Computed values

| crystal | space group | system | theory | result | lab value |
|---|---|---|---|---|---|
| trigonal In₂NAs | P3m1, trigonal | - | HSE06 | cell volume per atom 21.3 Å3/atom | - |
| tetragonal TaV | P4/nmm, tetragonal | superlattice, 4/4 stacking | PBEsol | 300 K lattice-scattering resistivity in the basal plane 22.03 μΩ-cm; c-axis resistivity due to electron-phonon scattering at 300 K 36.21 μΩ-cm; total EPC strength λ 1.068; mean free path of electrons at 300 K 2.354 nm | Ta0.5V0.5 (alloy, Im-3m): electron–phonon coupling constant = 0.558 (by McMillan's formula, McMillan formula) |